Computed values

HSE06 run on Co2FeSi (Fm-3m), uniaxial [001] strain of -1.2% finished: calculated band-gap energy = 0.00 eV
PET-OMAD-S (machine-learned potential) run on In7P2AsSb4 (R3m) (remark: without LO-TO splitting) finished: highest phonon wavenumber at q = 0 (without LO–TO splitting) = 297 cm^-1
LDA run on RbK2WS4 (I-42m) finished: mean density of states in a window of roughly ±0.4 eV centred on EF = 0.501 states/eV per atom
HSE06 run on K2HgSnSe4 (I-42m), ε_biax = +3% in the (001) plane finished: volume = 31.3 Å3/atom [measured: unstrained K2HgSnSe4 (I-42m): volume = 28.27 Å³/atom (diffraction)]
r²SCAN run on Ti3In (I4/mmm), uniaxial [001] strain of +1% finished: softest optical mode frequency at q = 0 (negative if unstable) = 131.6 cm^-1
HSE06 run on Fe2O3 (R-3c) finished: volume = 8.7 Å3/atom [measured: volume = 10.06 Å³/atom (diffraction)]
LDA run on Sn2Si2CGe3 (Amm2) finished: mean density of states in a window of roughly ±0.2 eV centred on EF = 0.142 states/eV per atom, VRH shear modulus G = 45.10 GPa, E_Hill = 113.9 GPa, ν (Hill average) = 0.262, empirical-model Hv = 6.811 GPa, aggregate compressional wave velocity VP = 5.141 km s⁻¹
DD-PBE0 run on Na2CaCd2Te4 (C2/m) finished: calculated band-gap energy = 2.06 eV
r²SCAN run on In3AlN2Sb2 (Pm) finished: crystal density = 6.522 g/cc, nearest-neighbor distance averaged over all atoms = 2.259 Å, lattice constant a = 5.396 Å, b-axis length = 3.313 Å, c lattice constant = 9.163 Å, β (conventional cell) = 91.84 °
vdW-DF-cx run on MgScPdNi (F-43m) (remark: without LO-TO splitting) finished: highest phonon wavenumber at q = 0 (without LO–TO splitting) = 303 cm^-1
r²SCAN run on BaCu4Sb2 (Cmmm) (remark: without LO-TO splitting) finished: highest phonon wavenumber at q = 0 (without LO–TO splitting) = 225 cm^-1
optB88-vdW run on PdCu3 (Pmm2) finished: mean density of states in a window of roughly ±0.2 eV centred on EF = 0.306 states/eV per atom, ⟨vF⟩ = 7.627 10⁵ m/s
PBEsol+D3 run on Bi4TeSO12 (C222) finished: effective mass of electrons = 0.59 mₑ
r²SCAN run on AlGa2BSb3As (Pm) finished: ΔHf = -0.06 eV per atom
optB88-vdW run on Ba2Pd2TeSe (C2/m) (remark: doubtful: it includes the strain energy of another functional's geometry) finished: ΔHf = -1.29 eV per atom
GFN1-xTB (tight binding) run on In3GaAlP5 (Cm) finished: volume = 24.3 Å3/atom
PBEsol run on Na3TaSe2S2 (Fmm2) finished: ⟨ε∞⟩ = 3.710, polarization-averaged long-wavelength refractive index = 1.926
rVV10 run on Hf2TiS4Se2 (P3m1) finished: calculated band-gap energy = 0.15 eV
LDA run on CdGaAsO (R3m) finished: calculated band-gap energy = 0.00 eV
vdW-DF2 run on BaSrSn (F-43m) finished: calculated minimum direct band gap = 0.409 eV
r²SCAN run on Sr2CuSi (Amm2) finished: calculated band-gap energy = 0.00 eV
PBEsol run on MgScSe2 (P4/mmm) finished: mean density of states in a window of roughly ±0.2 eV centred on EF = 0.401 states/eV per atom, ⟨vF⟩ = 5.978 10⁵ m/s, VRH shear modulus G = 40.71 GPa, E_Hill = 103.2 GPa, C11 = 134.5 GPa, C12 = 61.46 GPa
HSE06 run on ZrVNiSi3 (Amm2) (remark: without LO-TO splitting) finished: highest phonon wavenumber at q = 0 (without LO–TO splitting) = 416 cm^-1
v2-sregTM run on CSi5 (I-4m2) finished: mean density of states in a window of roughly ±0.2 eV centred on EF = 0.043 states/eV per atom